hexagonal LiBr (lithium bromide) (P6₃/mmc), biaxial ε∥ = -2%, (10-10) plane / PBE / static k value: 12.4; vs observed: unstrained LiBr (Fm-3m): static permittivity 13.25 (tabulated)
Al4PSbAs2 (I-4), +2.4% biaxial strain in the (001) plane / PBEsol (remark: doubtful) / static k value: 12.4
Mg3S2Se (P-6m2) / PBEsol / static k value: 16.9
tetragonal MgGaAlSe₄ (I-4) / r2SCAN / static k value: 8.0
4H-silicon carbide, uniaxial [0001] strain of -2.4% / PBEsol / static k value: 10.5; vs observed: unstrained SiC (4H, P63mc): static permittivity 9.7 (300 K)
cristobalite-like boron phosphate, uniaxial [110] strain of -1.5% / PBE / static k value: 4.9
tetragonal InSc₂AlN₄ (P-4m2), biaxial ε∥ = -0.75%, (001) plane / PBEsol / static k value: 11.9
tetragonal zirconium dioxide / PBE / static k value: 92.2; vs observed: static permittivity 26 (tetragonal, ceramic, 298 K, at 100 kHz)
NaCl-type barium selenide, uniaxial [111] strain of +3.6% / AM05 / static k value: 14.9; vs observed: unstrained BaSe (Fm-3m): static permittivity 10.7
hexagonal La₂O₃ (lanthana) (P6/mmm), P-62m symmetry prior to optimization / PBE (remark: doubtful) / static k value: 23.1; vs observed: La2O3 (P-3m1): static permittivity 30 (approximate value)
Cd2ZnS2Se (Imm2), -1.6% biaxial strain in the (010) plane / PBE (remark: doubtful) / static k value: 10.5
trigonal GaAlAs₂ (P3m1) / PBE (remark: doubtful) / static k value: 14.3
seifertite (SiO2) (Pbcn) / PBE / static k value: 11.6; vs observed: SiO2 (amorphous, silica glass): static permittivity 3.8 (298 K)
monoclinic Al₂S₃ (aluminium sulfide) (Cc), cell parameters taken from Ga₂S₃ / PBEsol / static k value: 9.2
tetragonal SnSiC₂ (P-4m2), biaxial ε∥ = -1%, (100) plane / PBEsol / static k value: 12.2
MgZnF4 (Cmmm) / PBE / static k value: 6.6
rhombohedral MgCdS₂ (R-3m) / PBE / static k value: 24.9
cubic LiMgAs (F-43m), uniaxial [001] strain of +1.5% / PBE / static k value: 13.1
Sr2TiGeO6 (Fm-3m), on the lattice of Sr2ZrGeO6 / PBEsol / static k value: 137.6
hexagonal Y₂LuScO₆ (P-6m2) / PBEsol / static k value: 33.1
orthorhombic LiPTeO₆ (Imma) / PBEsol / static k value: 12.6
cubic Mg₃CTe (Pm-3m), biaxial ε∥ = -0.8%, (001) plane / PBEsol (remark: doubtful) / static k value: 27.8
wurtzite magnesium telluride, biaxial ε∥ = +4.5%, (10-10) plane / PBEsol / static k value: 8.4; vs observed: unstrained MgTe (β, wurtzite, P63mc): static permittivity 6.1
tetragonal YSc₂InN₄ (I-4m2), biaxial ε∥ = +0.75%, (001) plane / PBEsol (remark: doubtful) / static k value: 94.7
ZnSe (zinc selenide), biaxial ε∥ = -1%, (001) plane / PBE (remark: doubtful) / static k value: 10.7; vs observed: unstrained ZnSe (cubic, F-43m): static permittivity 9.1 (300 K)
cubic ScInN₂ (Fd-3m) / PBEsol / static k value: 43.7
tetragonal ZrSiO₄ (zirconium silicate) (P4/nbm) / PBEsol / static k value: 17.0; vs observed: ZrSiO4 (phase not stated): static permittivity 12 (293 K)
monoclinic Mg₄SSe₂Te (Pm) / PBEsol / static k value: 7.7
LiBPbO4 (I-4) / PBE / static k value: 11.4
rhombohedral MgZnO₂ (R3m) / PBEsol / static k value: 7.6
Mg3ZnO4 (Cmmm) / PBE / static k value: 14.6
LiInO2 (I41/amd), at 10 GPa / PBEsol / static k value: 16.2